Computed values

CaWO4 (001)/GeSb2Te4 (0001) heterostructure by r2SCAN+rVV10 with HSE06 band edges => valence offset (film less substrate) -3.77 eV, conduction offset (film less substrate) 1.59 eV
hexagonal Si3N4 (0001) on top of Xe (111), lattice match 2 by r2SCAN+rVV10 => work of separation 0.276 J/m², shortest distance across 3.30 Å, interface dipole 1.13 eV
ZnSnAs2 (100) on top of Cs2Se3 (010) by r2SCAN+rVV10 => work of separation 0.387 J/m², shortest distance across 2.51 Å, interface dipole 1.69 eV
HfC (100) contact on ScAlN2 (110) [wurtzite (10-10)], lattice match 2 by r2SCAN+rVV10 with HSE06 band edges (remark: this method failed a lab check: a barrier's change between two metals on one substrate) => electron barrier 2.46 eV, hole barrier 1.75 eV
hexagonal CdSe (10-10) on top of BaTe2 (100) by r2SCAN+rVV10 => work of separation 0.797 J/m², shortest distance across 2.79 Å, interface dipole 0.336 eV
MgS/ZnS0.5Se0.5 heterojunction, pseudomorphic on ZnSe(110) by HSE06 with spin–orbit coupling => electron barrier from the first layer into the second -0.677 eV, hole barrier from the first layer into the second -1.40 eV, calculated first layer's gap 4.54 eV, calculated second layer's gap 2.47 eV
W (110)–SrHfO3 (001) interface by r2SCAN+rVV10 => spacing 1.45 Å
Bi (0001)–WO3 (−101) interface by r2SCAN+rVV10 (remark: this method failed a lab check: a work of adhesion's change between two substrates) => work of separation 0.410 J/m², work of adhesion (at most twice the metal's surface energy) 0.407 J/m²
AgGaS2 (101) on top of GaAs (100), lattice match 2 by r2SCAN+rVV10 => work of separation 0.845 J/m², shortest distance across 2.27 Å, interface dipole 0.200 eV
Fm-3m ZrO2(110) on F-43m CuCl(100), fit 2 by r2SCAN+rVV10 with HSE06 band edges => valence offset (film less substrate) -3.37 eV, conduction offset (film less substrate) -0.735 eV
CoSn2 (110) on top of rhombohedral LaAlO3 (10-11) by r2SCAN+rVV10 => shortest distance across 2.10 Å, interface dipole 1.35 eV
A15 trivanadium silicide (Pm-3n) by r2SCAN => volume 12.8 Å³/atom; vs experiment: volume = 13.24 Å³/atom (diffraction)